At the HSE06+D3(BJ) level, cassiterite (SnO2) ((001) in-plane biaxial strain of -1%) shows a calculated smallest direct gap of 2.862 eV. Experiment gives unstrained SnO2 (rutile, P42/mnm) a band gap of 3.7 eV.
At the r2SCAN meta-GGA level, LaAl6 in Pm-3m, cubic shows a volume of 31.4 Å³/atom.
According to DFT-LDA, V2AlC MAX phase in P63/mmc (at 9 GPa) has a density of states within about 0.2 eV of the Fermi level of 0.510 states/eV per atom.
At the revPBE+D3(BJ) level, ZnSiN2 in R3m, rhombohedral shows a formation energy of -0.66 eV/atom.
According to DFT (PBEsol), LaSi2 in I4/mmm has a volume of 24.5 Å³/atom.
According to vdW-DF-cx, B2 CoAl (P = 10 GPa) has a volume of 10.8 Å³/atom.
According to DFT (PBEsol), wurtzite AlN in P63mc (+1.5% uniaxial strain along [1-100]) has a hole mass (harmonic mean over directions) of 0.670 m_e, an energy relative to the unstrained cell of 2.269 meV/atom and a uniaxial stress, positive in tension of 4.749 GPa.
According to DFT (PBEsol), SrHgO2 in R-3m, rhombohedral ((0001) in-plane biaxial strain of -1.5%) has a bulk modulus of 68 GPa.
At the revTPSS level, ZrOs in Pm-3m shows a formation energy of -0.54 eV/atom.
At the PET-MAD-S 1.6 (machine-learned potential) level, antifluorite Mg2Sn in Fm-3m (+1.5% biaxial strain in the (001) plane) (remark: without LO-TO splitting) shows a highest zone-center phonon frequency of 225 cm-1. In the lab, unstrained Mg2Sn (antifluorite, Fm-3m) shows a highest zone-centre phonon of 221 cm⁻¹ (ceramic, 300 K, Raman spectroscopy).
At the r2SCAN meta-GGA level, HfZr2C3 in I4/mmm, tetragonal (in the unit cell of HfTa2C3) shows a density of states within about 0.2 eV of the Fermi level of 0.116 states/eV per atom, a Drude plasma energy (mean over directions) of 3.295 eV, a Drude plasma energy (in the basal plane) of 3.299 eV, a Drude plasma energy (along c) of 3.287 eV, a resistivity times mean free path, ρλ (mean over directions) of 31.64 10⁻¹⁶ Ω m² and a resistivity times mean free path, ρλ (in the basal plane) of 31.70 10⁻¹⁶ Ω m².
At the DFT (PBEsol) level, cubic perovskite KTaO3 (P = 10 GPa) (remark: doubtful) shows a mean lattice thermal conductivity at 300 K of 19.30 W/(m K) and a mean lattice thermal conductivity at 300 K with a single isotope of each element of 19.41 W/(m K). In experiments on KTaO3 (Pm-3m) at ambient pressure, the thermal conductivity is 13.1 W/(m K) (300 K).
According to DFT (PBEsol), Al2PAs in P-4m2, tetragonal ((001) in-plane biaxial strain of +1.5%) has a shear modulus (Hill average) of 42.43 GPa, a Young's modulus (Hill average) of 107.0 GPa, an elastic constant C11 of 138.1 GPa, an elastic constant C12 of 31.28 GPa and an elastic constant C13 of 56.89 GPa.
At the DFT (PBEsol) level, marcasite-type FeSe2 in Pnnm, orthorhombic (P = 4 GPa) shows a calculated smallest direct gap of 0.950 eV.
According to DFT (PBEsol), YScGaN3 in P3m1 (-0.75% biaxial strain in the (0001) plane) has a longitudinal speed of sound in a polycrystal of 7.378 km/s, a transverse speed of sound in a polycrystal of 3.860 km/s and an elastic Debye temperature of 570.3 K.
According to DFT-LDA, Y2ScAlN4 in R-3m has a formation energy of -1.88 eV/atom.
According to revPBE+D3(BJ), Ga2AlAs3 in I-4m2 (+2.25% uniaxial strain along [100]) has a hole mass (harmonic mean over directions) of 0.126 m_e.
At the DFT (PBEsol) level, wurtzite ZnSe shows a volume of 22.3 Å³/atom. In experiments on it, the volume is 22.39 Å³/atom (diffraction).
According to DFT (PBEsol), zinc-blende GaP in F-43m has a Poisson's ratio (Hill average) of 0.239, a longitudinal speed of sound in a polycrystal of 6.125 km/s, a transverse speed of sound in a polycrystal of 3.586 km/s and an elastic Debye temperature of 435.5 K. Experiment gives GaP (F-43m) a Poisson's ratio of 0.31 (single crystal), a longitudinal speed of sound of 6.3 km/s, a transverse speed of sound of 3.75 km/s and a Debye temperature of 445 K (zincblende).
According to DFT (PBEsol), body-centered cubic V ((110) in-plane biaxial strain of +0.75%) has a density of states within about 0.2 eV of the Fermi level of 1.710 states/eV per atom, a mean Fermi velocity of 4.070 10⁵ m/s, a Drude plasma energy (mean over directions) of 8.380 eV, a resistivity times mean free path, ρλ (mean over directions) of 3.393 10⁻¹⁶ Ω m², an energy relative to the unstrained cell of 0.756 meV/atom and a mean in-plane stress, positive in tension of 1.278 GPa. Measurements on unstrained V (Im-3m) find a plasma energy of 4.9 eV (295 K, Drude fit).
At the DFT-LDA level, Cu2O in Pn-3m, cubic shows a calculated smallest direct gap of 0.584 eV. In experiments on Cu2O (Pn-3m), the band gap is 2.06 eV (cuprite).
At the DFT (PBEsol) level, FeSi-type CoSi (P = 3 GPa) (remark: without LO-TO splitting) shows a highest zone-center phonon frequency of 450 cm-1. When CoSi (P213) at ambient pressure is measured, the highest zone-centre phonon is 420 cm⁻¹ (single crystal, infrared reflectivity).
According to DFT (PBEsol), ScInN2 in P-4m2 (-1% biaxial strain in the (001) plane) has a bulk modulus of 145 GPa.
At the TPSS level, PtS in P42/mmc, tetragonal (P = 7.5 GPa) shows a volume of 17.9 Å³/atom. When PtS (P42/mmc) at ambient pressure is measured, the volume is 18.36 Å³/atom (diffraction).
At the DFT (PBEsol) level, MgZnO2 in P3m1, trigonal (+3% uniaxial strain parallel to [0001]) (remark: without LO-TO splitting) shows a highest zone-center phonon frequency of 526 cm-1.
At the vdW-DF-C09 level, NbC in P-6m2, hexagonal shows a volume of 11.5 Å³/atom. Experimentally, NbC (Fm-3m) has a volume of 11.16 Å³/atom (diffraction).
At the r2SCAN meta-GGA level, CoCuAl3 in P3m1, trigonal shows a volume of 13.9 Å³/atom.
According to DFT (PBE), antifluorite Na2O (uniaxial ε_[001] = -3%, ε_⊥ = 0) has a mean electron effective mass of 0.33 m_e.
At the r²SCAN+D3(BJ) level, K4Br3F in Pm-3m (remark: doubtful: it includes the strain energy of another functional's geometry) shows an energy of mixing from KF and KBr in the Fm-3m structure of 116.5 meV/atom.
At the PET-OMAD-S (machine-learned potential) level, GaAlN2 in R-3m, rhombohedral shows a volume of 8.9 Å³/atom.
According to DFT-LDA, CaCdC2O6 in R-3 has a calculated band gap of 3.72 eV.
According to DFT (PBEsol), GaSb-I has a shear modulus (Hill average) of 30.54 GPa, a Young's modulus (Hill average) of 76.49 GPa, an elastic constant C11 of 80.19 GPa, an elastic constant C12 of 37.06 GPa, an elastic constant C44 of 38.57 GPa and a Poisson's ratio (Hill average) of 0.252. Measurements on it find a shear modulus of 34.2 GPa (isotropic average of measured elastic constants), a Young's modulus of 88 GPa (zincblende, isotropic polycrystal average), a C11 of 88.34 GPa (single crystal, 300 K), a C12 of 40.4 GPa (single crystal, 298 K, adiabatic), a C44 of 43.24 GPa (single crystal, 293 K, ultrasonic) and a Poisson's ratio of 0.3 (sphalerite).